First-principles data

Pd2Co3In3 (P-62m) | PET-OMat-S (machine-learned potential) | V/N 17.0 Å3/atom
ordered Sc0.25In0.5Al0.25N (Amm2) | PET-OMat-S (machine-learned potential) | G_H 60.00 GPa | aggregate Young's modulus Y (VRH) 156.7 GPa | polycrystalline Poisson's ratio ν (Hill average) 0.306 | polycrystalline longitudinal sound velocity 6.423 km s⁻¹ | isotropic aggregate V_S 3.395 km s⁻¹ | Debye temperature from elastic constants 466.0 K
VCrSe2 (P-4m2) | rVV10 | V/N 19.7 Å3/atom
Zn4SnSSe4 (R3m) | GGA-PBEsol | mass density 6.305 g/cc | average distance from each atom to its closest neighbor 2.634 angstrom | lattice parameter a 3.782 angstrom | c-axis lattice parameter 46.45 angstrom | mean bond length between the Zn site and its 6 nearest neighbours 2.640 angstrom
Fr2PdH6 (Fm-3m) | PET-MAD-S 1.6 (machine-learned potential) (remark: without LO-TO splitting) | highest Γ-point phonon frequency 2061 cm⁻¹
BaLa2Se3 (P-3m1) | optB86b-vdW | formation energy from the elements -2.06 eV atom⁻¹
Ru4RhPt (P-6m2) | HSE06 | density of states N(E) averaged over approximately E_F ± 0.2 eV 0.841 states/eV per atom
LaAu2Ga2 (I4/mmm) | LDA | density of states N(E) averaged over approximately E_F ± 0.2 eV 0.532 states/eV per atom
chalcopyrite CuBSe2, +1.5% biaxial strain in the (001) plane | rVV10 | strain energy 2.863 meV per atom | mean biaxial stress (tension positive) 1.709 GPa
rock-salt barium oxide (Fm-3m), -0.5% biaxial strain in the (110) plane | r²SCAN (remark: without LO-TO splitting) | highest Γ-point phonon frequency 117 cm⁻¹; vs observed: unstrained BaO (Fm-3m): highest zone-centre phonon 146 cm⁻¹ (infrared TO mode)
Pt5Pb (Cmmm) | HSE06 | K_0 215 GPa
Si2CSn (Fmm2), +2.4% biaxial strain in the (001) plane | MS1 | V/N 19.4 Å3/atom
Ca3SSe2 (Immm) | GGA-PBEsol | low-frequency dielectric constant 12.1
BaCaIrGa (R3m) | GGA-PBEsol | formation energy from the elements -0.41 eV atom⁻¹
ZrVNb2N4 (Pmm2) | MACE-MPA-0 (machine-learned potential) | wavenumber of the lowest-lying optical phonon at the Brillouin zone centre (negative if imaginary) 119.5 cm⁻¹
BaHfAs2 (P63/mmc) | r²SCAN+SOC | density of states N(E) averaged over approximately E_F ± 0.2 eV 0.142 states/eV per atom